Computed values

With DFT (PBE), we obtain for La4PbSb2 (I-42d) (+0.8% (001) biaxial strain) a calculated band gap of 0.0 eV.
With DFT (LDA), we obtain for orthorhombic CaCl2 (Pnnm) a calculated band gap of 5.1 eV. In experiments on it, the band gap is 10.5 eV (single crystal, XPS and quantum yield).
With DFT (r2SCAN), we obtain for Au4PbSnP4 (Amm2) (P = 1 GPa) a calculated band gap of 0.0 eV.
Calculations on SnGeTe2 (Pmn21) (+1.6% (010) biaxial strain) with DFT (r2SCAN) yield a calculated band gap of 0.5 eV.
With DFT (r2SCAN), we obtain for a 2D sheet of Bi2SeTe2 a calculated band gap of 1.2 eV.
With rVV10, we obtain for GeSnC2 (P-6m2) a calculated band gap of 0.6 eV.
With LAK, we obtain for α-Ga4GeO8 a calculated band gap of 3.2 eV.
Calculations on zincblende SiC with hybrid DFT (HSE06) yield a calculated band gap of 2.3 eV. In the lab, it shows a band gap of 2.3 eV (β (cubic, 3C)).
Calculations on BaTiO2S (Pm) with hybrid DFT (HSE06) yield a calculated band gap of 2.8 eV.
With DFT (PBE), we obtain for RuCoNiSi6 (P3m1) ([1-100]–[11-20] shear strain: +1.8%) a calculated band gap of 0.0 eV.
With hybrid DFT (HSE06), we obtain for SnGeS2 (Cmc21) a calculated band gap of 1.3 eV.
Calculations on Ti2N2Se (Cmc21) with hybrid DFT (HSE06) yield a calculated band gap of 1.6 eV.
With GFN1-xTB (tight binding), we obtain for a 2D sheet of WMoS4 (under an in-plane biaxial strain of -2%) a calculated band gap of 2.1 eV.
With r2SCAN0, we obtain for HfSn3S3Se5 (Pm) (-0.75% (001) biaxial strain) (remark: doubtful: the step to a band edge, which was taken from another method's bands, may not hold here) a calculated band gap of 1.1 eV.
With GW (G0W0 from PBE), we obtain for MgHfO3 (P4mm) (cell parameters taken from MgTiO3) a calculated band gap of 3.4 eV.
Calculations on TiRuIr2O8 (Cmm2) (uniaxially strained by +0.8% along [010]) with SCAN yield a calculated band gap of 0.0 eV.
With DFT (r2SCAN), we obtain for Ga6P4SbAs (Cm) (on the lattice of In6P4SbAs) a calculated band gap of 0.0 eV.
Calculations on TiCoPt2Al2 (Amm2) with DFT (PBEsol) yield a calculated band gap of 0.0 eV.
With DFT (LDA), we obtain for Li2TeO3 (C2/c) a calculated band gap of 3.2 eV.
With DFT (LDA), we obtain for Ge5Si2C (P3m1) a calculated band gap of 0.0 eV.
With GFN1-xTB (tight binding), we obtain for W4S5Se3 (Pm) (Pm order with 25% unlike pairs) a calculated band gap of 1.6 eV.
With DFT (PBE), we obtain for BaSrF4 (R-3m) a calculated band gap of 6.5 eV.
With mBJ, we obtain for MnZnTe2 (Cm) a calculated band gap of 1.4 eV. Measurements on MnZnTe2 (alloy, F-43m) find an optical gap of 2.0 eV (UV-vis-NIR absorption edge).
Calculations on SnGeSi6 (P-42m) with PBE0 yield a calculated band gap of 1.4 eV.
With GW (G0W0 from PBE), we obtain for low quartz (SiO2) (P = 20 GPa) a calculated band gap of 9.5 eV. Experiment gives SiO2 (quartz, P3121) at ambient pressure a band gap of 9.0 eV (approximate).
With revPBE+D3(BJ), we obtain for In4N3Cl3 (Cm) (+1% biaxial strain parallel to (001), zero out-of-plane strain) (remark: doubtful: the gap is so narrow that the bands may be crossed or inverted) a calculated band gap of 0.1 eV.
Calculations on a sheet of InGaSe2 with HSE06@PBE yield a calculated band gap of 2.4 eV.
Calculations on NaLuS2 (R-3m) with HSE06@PBE yield a calculated band gap of 3.4 eV.
Calculations on GaAl2N3 (P3m1) (+2% biaxial strain in the (11-20) plane) with HSE06@PBE yield a calculated band gap of 3.9 eV. In experiments on GaAl2N3 (alloy, P63mc), the band gap is 4.87 eV (film, optical transmittance and reflectance).
With GW (G0W0 from PBEsol), we obtain for CsAu3O2 (P-3m1) a calculated band gap of 3.3 eV.
With SCAN, we obtain for MgZnGa4O8 (F-43m) a calculated band gap of 3.4 eV. When Zn0.5Mg0.5Ga2O4 (alloy, spinel, Fd-3m) is measured, the optical gap is 4.75 eV (single crystal, pseudo-direct, optical absorption).
Calculations on WMo (Cmmm) (-2% (100) biaxial strain) with LDA (VWN) yield a calculated band gap of 0.0 eV.